Simulation summary

We ran DFT-PBEsol on AgCuGa2Se4 in I-4 (under 6 GPa) and found that its volume is 21 Å³/atom.
When Ge2Si3 in R3m is calculated with DFT-PBE, the volume is 22 Å³/atom.
We ran DFT-PBEsol on La2FeAlO6 in P4/mmm and found that its volume is 11 Å³/atom.
We ran r²SCAN+rVV10 on InGaP2 in P3m1 and found that its volume is 23 Å³/atom.
When TiRuO3 in R3c (uniaxially strained by +1% along [0001]) is calculated with DFT-PBEsol, the volume is 10 Å³/atom.
We ran DFT-PBEsol on TaNb3N4 in P3m1 and found that its volume is 13 Å³/atom.
We ran DFT-PBEsol on BaSrTi2O6 in Amm2 and found that its volume is 12 Å³/atom.
We ran PET-OMat-S (machine-learned potential) on L12 Cu3Ag (-2% biaxial strain parallel to (001)) and found that its volume is 13 Å³/atom.
When Cd3SSe2 in Imm2 is calculated with DFT-PBE, the volume is 29 Å³/atom.
When ScGaB2N4 in Amm2 is calculated with AM05, the volume is 9 Å³/atom.
When CaCu5-type NdPt5 is calculated with DFT-r2SCAN (remark: doubtful: the cell isn't fully relaxed), the volume is 18 Å³/atom. Experiment gives it a volume of 18.12 Å³/atom (diffraction).
When LuYAl2O6 in P-3m1 is calculated with DFT-PBE, the volume is 12 Å³/atom.
When hcp Li is calculated with r²SCAN+rVV10, the volume is 21 Å³/atom. In experiments on it, the volume is 21.34 Å³/atom (78 K, diffraction).
When VPd3Ni2SiGe2 in Pm (+1.2% biaxial strain in the (001) plane) is calculated with DFT-PBEsol, the volume is 14 Å³/atom.
We ran MACE-MPA-0 (machine-learned potential) on CoNi3GeSi3 in Pm and found that its volume is 12 Å³/atom.
When Mg4H2O5 in P-3m1 is calculated with PET-OMAD-S+D3(BJ) (machine-learned potential), the volume is 8 Å³/atom.
We ran PET-OMat-S (machine-learned potential) on Hf2NbVO8 in Cmm2 (uniaxially strained by -2% along [100]) and found that its volume is 12 Å³/atom.
We ran DFT-PBE on Ni2CuSn in Fm-3m and found that its volume is 13 Å³/atom. In the lab, it shows a volume of 13.05 Å³/atom (diffraction).
We ran DFT-PBE on TiO2 in Pnma (-1.5% biaxial strain parallel to (001)) and found that its volume is 17 Å³/atom. In experiments on unstrained TiO2 (P42/mnm), the volume is 10.41 Å³/atom (diffraction).
When SiGe in Cm (uniaxially strained by +3% along [100]) is calculated with DFT-PBEsol, the volume is 24 Å³/atom.
We ran PET-OMAD-S (machine-learned potential) on Ga3AlP3Sb in Pmm2 and found that its volume is 22 Å³/atom.
When hexagonal Na3Sb in P63/mmc (+1% uniaxial strain along [1-100]) is calculated with DFT-PBEsol, the volume is 29 Å³/atom. In the lab, unstrained Na3Sb (P63/mmc) shows a volume of 29.48 Å³/atom (diffraction).
When Lu4IrAuAg2 in R-3m (uniaxially strained by -2.4% along [0001]) is calculated with revPBE, the volume is 21 Å³/atom.
We ran SevenNet-0 (machine-learned potential) on Au2In6Sn in P-3m1 (-2.4% biaxial strain parallel to (0001)) and found that its volume is 27 Å³/atom.
We ran DFT-r2SCAN on TaBSi2 in P3m1 and found that its volume is 14 Å³/atom.
We ran DFT-r2SCAN on GaAl3As4 in Pmm2 and found that its volume is 22 Å³/atom.
When Bi3V3N8 in Pm (uniaxially strained by -1.2% along [100]) is calculated with SevenNet-0 (machine-learned potential), the volume is 17 Å³/atom.
When FeNiO2 in P4/mmm (-1.5% biaxial strain parallel to (001)) is calculated with MACE-MPA-0 (machine-learned potential), the volume is 10 Å³/atom.
We ran PET-OMAD-S (machine-learned potential) on CaZn2AsBi in P3m1 and found that its volume is 23 Å³/atom.
We ran DFT (LDA) on Ag5InSn2 in Pmm2 (under 1 GPa) and found that its volume is 19 Å³/atom.
We ran DFT-PBE on Ta3WC4 in C2/c and found that its volume is 11 Å³/atom.
We ran DFT (LDA) on cubic ReO3 in Pm-3m (uniaxially strained by -1% along [001]) and found that its volume is 13 Å³/atom. Experiment gives unstrained ReO3 (Pm-3m) a volume of 13.02 Å³/atom (diffraction).